First-principles data

- Sr2LaO3 [P-3m1]: r2SCAN+rVV10, from the optical spectrum plasma frequency ωp of the free electrons 3.32 eV
- SnTa2MoTeSe2S3 [P-1]: r²SCAN (remark: without LO-TO splitting) highest-frequency Γ mode without LO–TO splitting 379 1/cm
- Ta2PtSe2(001) [I4/mmm]: r2SCAN+rVV10 electron work function 4.94 eV
- BaSr2UO6 [Pc]: AMSET (on r2SCAN's bands) electron drift mobility in the photodiode 0.2 cm²/(V s), hole mobility in the photodiode 1.8 cm²/(V s)
- ordered GeSe0.5S0.5(11-20) [R3m]: r²SCAN (remark: perhaps lowered by a distortion) surface energy 0.29 J m-2
- boron nitride (BN) [Imm2]: r²SCAN theoretical density 1.94 g/cc, energy relative to the most stable decomposition products 123 meV atom⁻¹, cohesive energy per atom 6.75 eV atom⁻¹ [observed: BN (phase not stated): density = 2.2 g/cm³ (293 K), cohesive energy = 309 kcal/mol]
- Al3BN4 [Pmn21], temperature: 300, grain: 20: Boltzmann equation in the hybrid HSE06 average lattice thermal conductivity at 300 K from the Boltzmann transport equation (HSE06) 117.10 W m-1 K-1, HSE06-BTE phonon thermal conductivity at 300 K, minimised over all directions 109.92 W m-1 K-1, ratio of κL along the most conductive direction to that along the least conductive at 300 K (Boltzmann transport, HSE06) 1.14, HSE06 mean relative line width of the phonon modes at 300 K from the Peierls-Boltzmann equation 0.20 %, relative coherence contribution to the lattice thermal conductivity at 300 K (BTE, HSE06) 0.00 %, HSE06 mean lattice thermal conductivity κ_lat at 300 K including boundary scattering in 20 nm grains 17.5 W m-1 K-1
- Rb2SnCl2F2 [Pnma]: DD-r2SCANH with spin-orbit coupling smallest vertical gap relative to the band gap Eg, both from DD-r2SCANH 0.00 eV
- ordered TlIn0.5Ga0.5Te2 [P42/mcm]: r2SCAN+rVV10 maximum directional lattice thermal conductivity at 300 K from the Boltzmann transport equation with r2SCAN 1.06 W m-1 K-1
- lithium oxide (Li2O) [Pn-3m]: r²SCAN theoretical density 1.40 g/cc, energy relative to the most stable decomposition products 326 meV atom⁻¹, cohesive energy per atom 3.65 eV atom⁻¹ [observed: Li2O (CaF2 type, Fm-3m): density = 2.013 g/cm³; Li2O (Fm-3m): cohesive energy = 4.16 eV per atom]
- ScInSe2 [R-3m], temperature: 600, bands: hse06, doping: 19: Boltzmann transport at a constant relaxation time (r2SCAN's bands fitted to HSE06's, with spin-orbit coupling) thermopower at 600 K for 10¹⁹ cm⁻³ hole doping within the constant scattering time approximation 212 μV/K, hole conductivity effective mass at 600 K and a carrier concentration of 10¹⁹ cm⁻³ 0.22 m_0, Fermi surface complexity factor at a hole concentration of 10¹⁹ cm⁻³ and 600 K 1.2, power factor S²σ at optimal hole doping at 600 K for a relaxation time of 10 fs 6.6 μW/(cm K²), maximum p-type power factor along the best axis at 600 K (τ = 10 fs) 12.5 μW/(cm K²), best-to-worst-axis S²σ ratio at 600 K, at the hole concentration that maximizes the best-axis S²σ 3.4
- Zr7Se12 [P-31m]: rev-vdW-DF2 magnetization M 0.00 μB per atom
- Li4NbO4 [I4/m]: r²SCAN volume 10.6 Å3/atom
- rock-salt SnSe [Fm-3m]: HSE volume 27.1 Å3/atom [observed: volume = 27.27 Å³/atom (diffraction)]
- Ba5B4O10F2 [C2/c]: r²SCAN (remark: without LO-TO splitting) highest-frequency Γ mode without LO–TO splitting 1398 1/cm
- PdTl [P63/mmc]: r²SCAN fully quasi-harmonic mean linear thermal expansivity at T = 300 K computed with r2SCAN 17.6 ×10⁻⁶ K⁻¹, proportion of the positive part of the thermal expansion coefficient α at 300 K cancelled by phonons with Grüneisen parameter γ < 0, from the r2SCAN functional 3 %
- LuNbO3 [Ima2]: r²SCAN theoretical EP at the smallest direct gap 1.16 eV
- ZnAlAsSe [R3m]: r2SCAN+rVV10, without spin-orbit coupling, at 300 K electron effective mass for density of states calculations 0.15 m_0, hole DOS mass 1.30 m_0
- Sc2WO6 [P21/c]: r2SCANh theoretical direct band gap 4.34 eV, theoretical density 6.28 g/cc
- Ag2BeSiSe4 [I-42m]: revTPSS volume 22.3 Å3/atom
- Pt2Sn2TeS [P21]: r2SCAN+rVV10 (remark: with spin-orbit coupling) energy relative to the most stable decomposition products 51 meV atom⁻¹
- CaCrP2O7 [Cc]: r2SCAN+U K0 98 GPa
- CaIrO3-type alumina: r2SCAN0 static dielectric constant κ 41.7 [observed: Al2O3 (alumina): static permittivity = 9.4 (polycrystal)]
- BaSr3Si2O8 [P21]: r²SCAN theoretical density 4.82 g/cc, energy relative to the most stable decomposition products 6 meV atom⁻¹, cohesive energy per atom 6.11 eV atom⁻¹